First-principles data

We ran PET-OMAD-S (machine-learned potential) on ordered Zn0.75Cd0.25S (No. 215) and found that its direction-averaged lattice contribution to the thermal conductivity at room temperature is 15.91 W/(m K) and its directionally averaged lattice thermal conductivity at room temperature without isotope scattering is 17.14 W/(m K).
When CaC2-type barium dioxide (-2% uniaxial strain along [100]) is calculated with PET-MAD-S 1.6 (machine-learned potential), the direction-averaged lattice contribution to the thermal conductivity at room temperature is 6.480 W/(m K), the lattice thermal conductivity perpendicular to the c axis at room temperature is 6.800 W/(m K), the κL along the c axis at room temperature is 5.840 W/(m K) and the directionally averaged lattice thermal conductivity at room temperature without isotope scattering is 6.505 W/(m K).
We ran PET-OMAD-S (machine-learned potential) on ordered Ga0.4Al0.6N (No. 160) (at 4 GPa) and found that its direction-averaged lattice contribution to the thermal conductivity at room temperature is 126.8 W/(m K), its lattice thermal conductivity perpendicular to the c axis at room temperature is 155.2 W/(m K) and its directionally averaged lattice thermal conductivity at room temperature without isotope scattering is 135.4 W/(m K).
When SiSeS (No. 24) is calculated with PET-OMAD-S+D3(BJ) (machine-learned potential) (remark: doubtful: it relaxed to a cell whose proportions differ from the given one's by over 8%), the direction-averaged lattice contribution to the thermal conductivity at room temperature is 4.931 W/(m K) and the directionally averaged lattice thermal conductivity at room temperature without isotope scattering is 5.080 W/(m K).
When PbGe2 (No. 164) is calculated with r²SCAN (remark: doubtful; metallic, and in good metals electrons carry most of the heat; the lattice part leaves out scattering by electrons, so may be too high), the direction-averaged lattice contribution to the thermal conductivity at room temperature is 8.566 W/(m K), the lattice thermal conductivity perpendicular to the c axis at room temperature is 9.327 W/(m K) and the directionally averaged lattice thermal conductivity at room temperature without isotope scattering is 8.773 W/(m K).
When wurtzite zinc monoxide (No. 186) (-1% uniaxial strain along [11-20]) is calculated with PET-OMat-S (machine-learned potential), the direction-averaged lattice contribution to the thermal conductivity at room temperature is 45.30 W/(m K), the lattice thermal conductivity perpendicular to the c axis at room temperature is 42.40 W/(m K), the κL along the c axis at room temperature is 51.11 W/(m K) and the directionally averaged lattice thermal conductivity at room temperature without isotope scattering is 49.57 W/(m K). As measured, unstrained ZnO (P63mc) has a thermal conductivity of 54 W/(m K) (300 K, handbook value) and a thermal conductivity of 54 W/(m K) (single crystal, along c, 300 K). As measured, unstrained ZnO (wurtzite, P63mc) has a thermal conductivity of 60 W/(m K) (in the basal plane).
When ordered In0.75Al0.25N (No. 160) is calculated with PET-OMAD-S (machine-learned potential), the direction-averaged lattice contribution to the thermal conductivity at room temperature is 48.04 W/(m K), the lattice thermal conductivity perpendicular to the c axis at room temperature is 54.28 W/(m K) and the directionally averaged lattice thermal conductivity at room temperature without isotope scattering is 48.37 W/(m K).
We ran r²SCAN on Sc2GaAl2N5 (R-3m) (remark: doubtful: the k-mesh, or the interpolation on it, may be too coarse) and found that its direction-averaged lattice contribution to the thermal conductivity at room temperature is 9.218 W/(m K), its κL along the c axis at room temperature is 5.755 W/(m K) and its directionally averaged lattice thermal conductivity at room temperature without isotope scattering is 9.236 W/(m K).
We ran GGA-PBEsol on Nb3VFe4Sb4 (No. 215) and found that its direction-averaged lattice contribution to the thermal conductivity at room temperature is 17.61 W/(m K) and its directionally averaged lattice thermal conductivity at room temperature without isotope scattering is 17.72 W/(m K).
When ordered In0.25Al0.75N (No. 156) is calculated with PET-OMAD-S (machine-learned potential), the direction-averaged lattice contribution to the thermal conductivity at room temperature is 86.40 W/(m K), the lattice thermal conductivity perpendicular to the c axis at room temperature is 113.8 W/(m K), the κL along the c axis at room temperature is 31.60 W/(m K) and the directionally averaged lattice thermal conductivity at room temperature without isotope scattering is 86.82 W/(m K).
When MgCN2 (magnesium carbodiimide) (No. 166) (-3% uniaxial strain along [11-20]) is calculated with PET-MAD-S 1.6 (machine-learned potential), the direction-averaged lattice contribution to the thermal conductivity at room temperature is 25.89 W/(m K), the lattice thermal conductivity perpendicular to the c axis at room temperature is 25.11 W/(m K), the κL along the c axis at room temperature is 27.45 W/(m K) and the directionally averaged lattice thermal conductivity at room temperature without isotope scattering is 26.81 W/(m K).
We ran PET-OMAD-S (machine-learned potential) on In2Al3As5 (I-4m2) and found that its direction-averaged lattice contribution to the thermal conductivity at room temperature is 14.34 W/(m K), its lattice thermal conductivity perpendicular to the c axis at room temperature is 17.04 W/(m K) and its directionally averaged lattice thermal conductivity at room temperature without isotope scattering is 14.36 W/(m K).